hexagonal C2 In4 Sn1 Te1 (P-6m2); TM; formation enthalpy: 0.54 eV atom⁻¹
rhombohedral In4 Pd3 (R-3m); DFT (r2SCAN); formation enthalpy: -0.44 eV atom⁻¹
monoclinic Sb1 Se1 Sn2 Te2 (Pm); r²SCAN+rVV10; formation enthalpy: -0.19 eV atom⁻¹
La2Ru3CoIn4 (P-4m2); DFT-PBEsol; formation enthalpy: 0.03 eV atom⁻¹
orthorhombic Cd1 S3 Sn2 (Cmcm); rev-vdW-DF2; formation enthalpy: -0.57 eV atom⁻¹
triclinic C12H10Cl2CdN2O4 (P-1); DFT-PBEsol (remark: doubtful: it includes the strain energy of another functional's geometry); formation enthalpy: -0.42 eV atom⁻¹
Cu3Ga (Fm-3m); WC; formation enthalpy: -0.10 eV atom⁻¹
Nb15Sn (Pm-3m); vdW-DF2 (remark: doubtful: it includes the strain energy of another functional's geometry); formation enthalpy: 0.06 eV atom⁻¹
monoclinic Al2 In4 Sr3 (C2/m); AM05 (remark: doubtful: it includes the strain energy of another functional's geometry); formation enthalpy: -0.40 eV atom⁻¹
triclinic Al1 Ca1 Ga1 Se3 Te1 (P1); DFT (r2SCAN); formation enthalpy: -1.14 eV atom⁻¹
Sr3In2Cu2O5Se2 (I4/mmm); N12 (remark: doubtful: it includes the strain energy of another functional's geometry); formation enthalpy: -1.60 eV atom⁻¹
RuPt4Zn (P4/mmm); hybrid DFT (HSE06); formation enthalpy: -0.26 eV atom⁻¹
tetragonal As2 B4 N1 P1 (P-4m2); DFT (r2SCAN); formation enthalpy: -0.07 eV atom⁻¹
monoclinic cesium bisulfide (P2_1/m); SCAN (remark: doubtful: it includes the strain energy of another functional's geometry); formation enthalpy: -0.95 eV atom⁻¹ [measured: CsHS (Pm-3m): formation enthalpy = -263 kJ/mol, or -0.909 eV/atom (298 K)]
trigonal Mg3 S1 Se2 (P3m1); DFT-PBEsol; formation enthalpy: -1.28 eV atom⁻¹
orthorhombic C2 Pt1 Tb1 (Amm2); MS-B86bl (remark: doubtful: it includes the strain energy of another functional's geometry); formation enthalpy: -0.28 eV atom⁻¹
orthorhombic Ga1 Ti3 (Cmcm); r²SCAN+rVV10; formation enthalpy: -0.37 eV atom⁻¹
tetragonal Nb1 Zn2 (I4/mmm); PET-OMat-S (machine-learned potential); formation enthalpy: -0.09 eV atom⁻¹
Nb2Ga3 (Cmcm); DFT (r2SCAN); formation enthalpy: -0.20 eV atom⁻¹
orthorhombic Co1 Ti1 (Pnma); RPA@r²SCAN (remark: doubtful: it includes the strain energy of another functional's geometry); formation enthalpy: -0.24 eV atom⁻¹ [measured: Co1 Ti1 (Pm-3m): formation enthalpy = -82.6 kJ/mol (298 K, direct synthesis calorimetry)]
tetragonal Ni1 Os2 Pd1 Sn4 Ta4 (I-4); DFT (r2SCAN); formation enthalpy: -0.26 eV atom⁻¹
CCl3F3Ge (C2/m); r²SCAN+D3(BJ); formation enthalpy: -1.40 eV atom⁻¹
tetragonal Cu3 Ni1 (P4/mmm); DFT-PBEsol; formation enthalpy: 0.01 eV atom⁻¹
monoclinic Au1 Pt1 Se2 (P2/m); hybrid DFT (HSE06) (remark: doubtful: it includes the strain energy of another functional's geometry); formation enthalpy: -0.26 eV atom⁻¹
Ge12 Mg1, two-dimensional (2D) nanosheet; DFT (LDA) (remark: doubtful: it includes the strain energy of another functional's geometry); formation enthalpy: 0.62 eV atom⁻¹
TiMoGe4 (F222); DFT (r2SCAN); formation enthalpy: -0.21 eV atom⁻¹
cubic Cu1 Ni1 Pd1 Pt1 (F-43m); DFT-PBEsol; formation enthalpy: -0.03 eV atom⁻¹
tetragonal Co1 Cu3 Ni4 (P4/mmm); SevenNet-l3i5 (machine-learned potential); formation enthalpy: 0.01 eV atom⁻¹
orthorhombic Li1 Ni2 Pd2 Pt4 (Imm2); PET-OMat-S (machine-learned potential); formation enthalpy: -0.14 eV atom⁻¹
TaW7 (I4/mmm); DFT (r2SCAN); formation enthalpy: -0.06 eV atom⁻¹
rhombohedral B2 C1 U1 (R-3m); DFT-PBEsol; formation enthalpy: -0.36 eV atom⁻¹
trigonal Ga1 In1 O6 W1 (P-31c); DFT (LDA) (remark: doubtful: it includes the strain energy of another functional's geometry); formation enthalpy: -2.21 eV atom⁻¹